Calculations on ZrNi8 (I4/mmm) (spins ferromagnetic) with GGA-PBEsol yield a net magnetization of 0.2 Bohr magnetons per atom.
Calculations on hexagonal Te2V (#187) (ferromagnetic order) with r²SCAN+rVV10 yield a net magnetization of 0.3 Bohr magnetons per atom.
Calculations on hexagonal Fe6Ge4HfSi2 (#191) with GGA-PBEsol (remark: doubtful) yield a net magnetization of 0.0 Bohr magnetons per atom.
With MS-B86bl, we obtain for monoclinic AlCo2NiPt2 (#12) (remark: doubtful: the cells may be in different spin or electronic states, so their differences needn't come from the stated change) a net magnetization of 0.7 Bohr magnetons per atom.
With GGA-PBEsol, we obtain for cubic FeMn2Si (#216) (remark: doubtful) a net magnetization of 0.5 Bohr magnetons per atom.
Calculations on FeIrMnGa (F-43m) with optB88-vdW yield a net magnetization of 1.5 Bohr magnetons per atom.
Calculations on CrWCo10 (Cm) with r²SCAN (remark: doubtful) yield a net magnetization of 1.0 Bohr magnetons per atom.
With DFT-LDA, we obtain for rhombohedral CrRbSe2 (#166) (90° magnetic spiral) a net magnetization of 0.0 Bohr magnetons per atom.
With r²SCAN, we obtain for cubic CoNi4Sc (#216) a net magnetization of 0.5 Bohr magnetons per atom.
With r²SCAN, we obtain for tetragonal Ge2NpRh2 (#139) (under biaxial strain of +1.5% in the (110) plane) a net magnetization of 0.9 Bohr magnetons per atom.
Calculations on tetragonal GaMn2NRu (#123) with GGA-PBEsol yield a net magnetization of 0.5 Bohr magnetons per atom.
Calculations on tetragonal CuH4I2O4Pb2 (#99) with HSE yield a net magnetization of 0.1 Bohr magnetons per atom.
With r²SCAN, we obtain for Co5Al4Ge (P4/mmm) (spins alternating (100) planes) a net magnetization of 0.0 Bohr magnetons per atom.
With HSE, we obtain for Cr2MoNb2N5 (P1) (remark: doubtful) a net magnetization of 0.3 Bohr magnetons per atom.
Calculations on CoCu4In3 (P3m1) with GGA-PBEsol yield a net magnetization of 0.2 Bohr magnetons per atom.
With HSE, we obtain for trigonal Cr2Ga2Se5 (#164) a net magnetization of 0.9 Bohr magnetons per atom.
Calculations on monoclinic C8H20AsLiO4 (#15) (external pressure of 12 GPa) with LDA+SOC yield a net magnetization of 0.0 Bohr magnetons per atom.
With EV93, we obtain for tetragonal AgFe2Ga3 (#123) (ferromagnetic order) a net magnetization of 0.1 Bohr magnetons per atom.
Calculations on Ti2MnFeIr2Al2 (P-4m2) (on the lattice of Hf2MnFeIr2Al2) with rVV10 yield a net magnetization of 0.1 Bohr magnetons per atom.
With r²SCAN, we obtain for rhombohedral Br3Mn (#148) (ferromagnetic order) a net magnetization of 1.0 Bohr magnetons per atom.
Calculations on orthorhombic AlFe (#62) with PBEsol+SOC yield a net magnetization of 0.9 Bohr magnetons per atom.
Calculations on tetragonal Fe4Ni5 (#87) (external pressure of 10 GPa) with r²SCAN yield a net magnetization of 1.6 Bohr magnetons per atom.
Calculations on tetragonal Co3Mn (#123) with r²SCAN yield a net magnetization of 2.2 Bohr magnetons per atom. When Co0.75Mn0.25 (alloy, Fm-3m) is measured, the saturation moment per atom is 0.5 μB (magnetisation).
Calculations on monoclinic Cl2CrH4O2 (#12) (parallel (FM) spin order) with HSE yield a net magnetization of 0.4 Bohr magnetons per atom.